Simulation summary

* MnTa (Pmmn, #59): GGA-PBE (remark: not the ground state) mass density 12.44 g/cm3, lattice parameter along the a axis 2.713 Å, b-axis length 4.573 Å, average distance from the Mn site to its 12 nearest neighbors 2.811 Å
* Y2ScGaN4 (R3m, #160), at the lattice parameters of Y2ScInN4: GGA-PBEsol elastic modulus C11 158.4 GPa, elastic modulus C12 208.8 GPa, elastic modulus C13 53.33 GPa, elastic modulus C33 308.4 GPa, elastic modulus C44 -66.07 GPa
* WMoS2Se2 (Pm), -1.5% biaxial strain in the (001) plane: PBE+D3(BJ) longest Mo–neighbour distance in the first coordination sphere 2.514 Å, strain along the (001) plane normal 0.847 %
* B11 TiAg (P4/nmm, #129), +2.25% axial strain along [001] at fixed cross-section: GGA-PBEsol DOS near E_F (about ±0.2 eV) 0.547 states/eV per atom, ⟨v_F⟩ 3.284 10⁵ m/s, total energy per atom referenced to zero strain 3.986 meV atom⁻¹, uniaxial stress (tension positive) 3.413 GPa
* TiTa5C6 (P-3m1): PET-OMAD-S (machine-learned potential) isotropic shear modulus μ (Hill approximation) 160.6 GPa, Hill Young's modulus E_H 407.3 GPa, elastic modulus C11 495.3 GPa, elastic modulus C12 167.6 GPa, elastic modulus C13 215.2 GPa, elastic modulus C33 447.5 GPa; vs experiment: TiTa5C6 (alloy, Fm-3m): Young's modulus = 544 GPa
* ordered GaP0.5As0.5 (P3m1, #156): GW (G₀W₀@LDA) calculated minimum direct energy gap 1.403 eV; vs experiment: GaP0.5As0.5 (alloy, F-43m): smallest direct gap = 2.04 eV (polycrystal, 1e+17 carriers per cm³, 300 K, electroreflectance)
* ReSSe (P-3m1, #164): rev-vdW-DF2 ΔH_f -0.3 eV/atom
* PrMn4Fe3O12 (Im-3): PBE+U volume per atom 11 Å3/atom